MACE-MPA-0 (machine-learned potential) predicts that the ordered Ga0.5Al0.5P0.75As0.25(010) surface in Cm, monoclinic (9.8 Å film) has a surface energy γ of 0.67 J m-2.

RPBE gives FePbGeTaO6 in F-43m, cubic (remark: doubtful: it includes the strain energy of another functional's geometry) a ΔHf of -1.35 eV/atom.

LDA (VWN) gives the (100) surface of Th2Ga in I4/mcm (11.2 Å film) a calculated bandgap energy of 0.00 eV.

SCAN gives Sc2Ge2Se3S2 in P-3m1, trigonal a hole effective mass mh* harmonically averaged over directions of 0.461 m_e.

PBE+D3(BJ) gives a Sb substitutional on Se (Sb_Se) (site 4 of 7) in ordered In0.875Ga0.125Te0.125Se0.875 in P3m1, trigonal (1 in 28) a substitutional energy of 1.92 eV.

PBE gives the ordered Hf0.5Zr0.5(11-20) surface in P-6m2, hexagonal (7.9 Å film) (remark: doubtful) a DOS within ~0.2 eV of EF of 0.907 states/eV per atom.

PBE predicts that a sheet of CdI2-type hafnium disulfide (2 layers) has an electron affinity χ of 5.13 eV.

r²SCAN gives the η-Hf3N2(11-20) surface (11.2 Å film) a surface energy γ of 2.66 J m-2.

r2SCAN+SOC predicts that the rock-salt hafnium nitride(001) surface in Fm-3m, cubic (13.5 Å film) has an electron work function of 2.13 eV. In the lab, HfN (Fm-3m) shows a work function of 3.7 eV.

SevenNet-l3i5 (machine-learned potential) predicts that SnPbSeTe in I-4m2 has a V/N of 31.6 Å³/atom.

PBEsol gives a neutral Ba vacancy defect (Vac_Ba) (site 1 of 3) in Ba3HfTi2O9 in Cm, monoclinic (30-atom cell, from the pure elements) a defect formation energy of 8.78 eV.

HSE06@PBE predicts that the thortveitite-type cadmium pyroarsenate(110) surface in C2/m, monoclinic (10.9 Å film) has an electron affinity χ of 4.93 eV.

HSE06 predicts that the ordered Mg0.5Zn0.5O(11-20) surface in R3m, rhombohedral (4.9 Å film) has a calculated minimum direct band gap of 3.758 eV. As measured, Mg0.5Zn0.5O (alloy, P63mc) has a band gap of 4.5 eV (film).

PBE predicts that the (11-20) surface of trigonal BaSi2 in P-3m1 (10.1 Å film) (remark: doubtful: it includes the strain energy of another functional's geometry) has a surface energy γ of 0.40 J m-2.

PET-OMat-S (machine-learned potential) predicts that CoNiGeSi in Pmm2, orthorhombic (remark: doubtful: it relaxed to a cell whose proportions differ from the given one's by over 8%; without LO-TO splitting) has a top zone-centre optical mode of 342 cm⁻¹.

WC predicts that the WSiC2(11-20) surface in R3m, rhombohedral (4.6 Å film) has an electron work function of 4.54 eV.

r²SCAN predicts that ordered SrAl0.25Ga0.75Ge in P-6m2, hexagonal has a calculated density of 4.855 g/cm3 and an average nearest-neighbour interatomic distance of 2.780 Å.

RPBE gives the lithium hexafluorostannate(10-10) surface in P-31m, trigonal (17.5 Å film) a VBM depth below vacuum of 8.44 eV.

PBEsol gives a Zr substitutional on Ba (Zr_Ba) in barium pernitride in C2/c, monoclinic (25% Zr) a DOS within ~0.4 eV of EF of 0.468 states/eV per atom.

SevenNet-l3i5 (machine-learned potential) predicts that InGaS3 in R32, rhombohedral has a bulk modulus B0 of 77 GPa.

rev-vdW-DF2 gives an In substitutional on Sn (In_Sn) (next to 1 S and 5 Se) in ordered SnS0.5Se1.5 in P2_1/m, monoclinic (25% In) a lattice parameter a of 6.737 Å, a b-axis length of 3.834 Å, a lattice constant c of 11.41 Å, an average distance from the dopant site to its 6 nearest neighbors of 2.741 Å and a relative change in volume per atom of -3.693 %.

r²SCAN gives zirconium silicon selenide in P4/nmm, tetragonal (remark: doubtful: it includes the strain energy of another functional's geometry) a ΔHf of -1.20 eV/atom.

PBE predicts that the (001) surface of diamond-cubic Ge in Fd-3m (4.3 Å film, hydrogen-capped) has a VBM depth below vacuum of 5.48 eV.

PBEsol predicts that the (11-20) surface of GeSb2Se2Te2 in R-3m (8.5 Å film) has a surface energy γ of 0.35 J m-2.

r2SCAN+D4 predicts that the zinc-blende cadmium oxide(110) surface (5.5 Å film) has a VBM depth below vacuum of 5.74 eV.

vdW-DF-cx predicts that the Pt2Ni3(001) surface in C2/m, monoclinic (8.4 Å film) has a magnetic moment of 0.60 Bohr magnetons per atom.

vdW-DF-cx gives α-molybdenum trioxide in Pnma, orthorhombic a calculated minimum direct band gap of 2.557 eV. Experimentally, MoO3 (orthorhombic alpha-MoO3, Pnma) has a smallest direct gap of 3.2 eV (nanostructure, diffuse reflectance spectroscopy).

PET-OMat-S (machine-learned potential) gives the (110) surface of rock-salt NaCl in Fm-3m (11.9 Å film) a surface energy γ of 0.32 J m-2. Experiment gives NaCl (Fm-3m) a surface energy of 0.3 J/m² (single crystal).

PBEsol predicts that neutral antisite Au on the Li sublattice (Au_Li) (next to 8 Li) in Li3Au in Fm-3m, cubic (32-atom cell, Au-rich) (remark: doubtful) has a defect formation energy of -1.17 eV.

HSE06@PBE predicts that the alumina(11-20) surface in R3m, rhombohedral (4.5 Å film) has a calculated bandgap energy of 4.63 eV. As measured, bulk Al2O3 (phase not stated) has a band gap of 8.85 eV (perpendicular orientation).

PBEsol predicts that SnSi3C2Ge2 in P3m1 has a DOS within ~0.4 eV of EF of 0.128 states/eV per atom.

PBE gives Cd substituting for Li in ferroelectric LiNbO3 in R3c (12.5% Cd) a lattice parameter a of 5.260 Å, a lattice constant c of 13.99 Å, an average distance from the dopant site to its 6 nearest neighbors of 2.355 Å and a relative change in volume per atom of 2.807 %.